Calculated properties

Au3 Cu5 In8 (space group P-3m1, #164) by PBEsol -> volume 19.6 A^3/atom
FeCo6Pt7 (space group P4/mmm), at 2.5 GPa by PBE -> volume 13.5 A^3/atom
Al1 Ga2 Sb3 (space group C2221, #20) by vdW-DF-cx -> volume 29.7 A^3/atom
12R-plumbous iodide (space group R-3m, #166) by r²SCAN+rVV10 -> volume 42.4 A^3/atom; vs measured: volume = 41.84 Å³/atom (diffraction)
Ge1 O8 Si2 Sn1 (space group Pm, #6), +0.75% biaxial strain in the (001) plane by PBEsol -> volume 9.3 A^3/atom
γ-YPS (space group P21/c, #14), -1.5% biaxial strain in the (001) plane by PBEsol -> volume 12.6 A^3/atom; vs measured: unstrained Y2Si2O7 (C2/m): volume = 12.91 Å³/atom (100 K, diffraction)
titanium monosilicide (space group Cmmm, #65) by LDA -> volume 13.8 A^3/atom
Ag1 F3 Rb1 (space group Pm-3m, #221), +0.5% uniaxial strain along [111] by SevenNet-0 (machine-learned potential) -> volume 17.4 A^3/atom; vs measured: unstrained Ag1 F3 Rb1 (I4/mcm): volume = 16.94 Å³/atom (diffraction)
Hf2 N3 V2 (space group R3m, #160) by LDA -> volume 10.9 A^3/atom
thallium thiogallate (space group P-6m2, #187) by PET-OMAD-S+D3(BJ) (machine-learned potential) -> volume 22.9 A^3/atom
cadmium(II) telluride (space group P6422, #181) by PBEsol (remark: doubtful) -> volume 30.4 A^3/atom; vs measured: CdTe (F-43m): volume = 34.01 Å³/atom (diffraction)
L10 NiCu by LDA -> volume 10.4 A^3/atom
Au2P (space group Fd-3m) by revTPSS -> volume 18.5 A^3/atom
PtNi3Ge4 (space group Pm) by SevenNet-l3i5 (machine-learned potential) -> volume 14.5 A^3/atom
K1 La1 Mg1 Mo1 O6 (space group F-43m, #216) by r2SCAN -> volume 12.2 A^3/atom
Cu1 O2 Ti1 (space group R-3m, #166) by PBEsol -> volume 11.0 A^3/atom
AlB7N8 (space group P-6m2) by PBE+D3(BJ) -> volume 9.9 A^3/atom
CuCdGaO3 (space group P3m1), at 4 GPa by PBEsol -> volume 10.7 A^3/atom
Ni2 S1 Sc2 Sn1 (space group R3m, #160), -2% biaxial strain in the (0001) plane by PET-OMat-S (machine-learned potential) -> volume 17.1 A^3/atom
rhombohedral graphite (C) (space group R-3m), -2% biaxial strain in the (0001) plane by GFN1-xTB (tight binding) -> volume 8.3 A^3/atom; vs measured: unstrained C (R-3m): volume = 8.74 Å³/atom (diffraction)
Cd2 Rh1 (space group P4/mmm, #123), +1.6% biaxial strain in the (001) plane by MACE-MPA-0 (machine-learned potential) -> volume 22.4 A^3/atom
Ge1 Si1 (space group R3m, #160), -0.5% biaxial strain in the (11-20) plane by Tersoff (force field) -> volume 21.1 A^3/atom
Mo2 Se1 Te3 (space group P3m1, #156) by PET-OMAD-S+D3(BJ) (machine-learned potential) -> volume 21.8 A^3/atom
Si2CGe (space group Cm) by r2SCAN -> volume 14.9 A^3/atom
CaCo2SnO6 (space group R32) by PBEsol -> volume 9.8 A^3/atom
Al1 Ga4 In1 Sb6 (space group Cm, #8) by PET-OMAD-S (machine-learned potential) -> volume 29.6 A^3/atom
Al3 As1 Ga1 Sb3 (space group Cm, #8) by PBE -> volume 28.8 A^3/atom
As3 Ga7 P4 (space group R3, #146), +1% biaxial strain in the (0001) plane by PET-MAD-S 1.6 (machine-learned potential) -> volume 21.6 A^3/atom
As5 In8 P3 (space group Pm, #6), Pm order with 50% unlike pairs by PBEsol -> volume 27.0 A^3/atom
PbBiFeTiO6 (space group Imm2), -0.5% biaxial strain in the (100) plane by PBEsol -> volume 13.1 A^3/atom
Au1 Na1 Te1 (space group P63/mmc, #194), +1% uniaxial strain along [0001] by MACE-MPA-0 (machine-learned potential) -> volume 28.3 A^3/atom; vs measured: unstrained Au1 Na1 Te1 (P63/mmc): volume = 25.54 Å³/atom (diffraction)
Sn4S5Se3 (space group Cm) by PET-OMAD-S+D3(BJ) (machine-learned potential) -> volume 22.0 A^3/atom